Calculated properties

We ran LDA on a (0001) slab of TaGe2 (thickness ≈ 9 Å, Al substituted for the outermost Ge) and found that its theoretical band gap Eg is 0.0 eV.

When ordered CuBr0.75Cl0.25 (space group P-43m) is calculated with PBE+SOC, the theoretical band gap Eg is 0.4 eV.

As measured, bulk Rh (Fm-3m) has a band gap of 0 eV (a metal, no gap). When a (0001)-oriented surface of hexagonal close-packed Rh (13.2 Å thick film) is calculated with PBEsol, the theoretical band gap Eg is 0.0 eV.

As measured, bulk Re (P63/mmc) has a band gap of 0 eV (a metal, no gap). When the (11-20) surface of hcp Re (space group P63/mmc) (5.5 Å film) is calculated with r²SCAN+SOC, the theoretical band gap Eg is 0.0 eV.

When a (1 1 0)-oriented surface of CdAg2Li (space group Fm-3m) (11.7 Å thick film) is calculated with revPBE+D3(BJ), the theoretical band gap Eg is 0.0 eV.

We ran PBE on the (110) surface of SnGe (space group F-43m) (4.4 Å film, hydrogen-capped) and found that its theoretical band gap Eg is 1.4 eV.

We ran PBEsol on a (1 0 0)-oriented surface of Hf6CN5 (space group C2/m) (13.5 Å thick film) and found that its theoretical band gap Eg is 0.0 eV.

We ran PBE on Al2GaP2As (space group Cm) and found that its theoretical band gap Eg is 1.5 eV.

When bulk Ga4CoTh (Cmcm) is measured, the band gap is 0 eV (metallic, no gap). When a (1 1 0)-oriented surface of Ga4CoTh (space group Cmcm) (4.0 Å thick film) is calculated with r²SCAN, the theoretical band gap Eg is 0.0 eV.

When a (1 1 0)-oriented surface of V4Ta (space group C2/m) (12.2 Å thick film) is calculated with PBE, the theoretical band gap Eg is 0.0 eV.

We ran GFN1-xTB (tight binding) on a two-dimensional (2D) nanosheet of Pt3TeS2Se3 and found that its theoretical band gap Eg is 1.1 eV.

When WK2Br2Cl4 (space group I4/mmm) is calculated with PBE, the theoretical band gap Eg is 0.0 eV.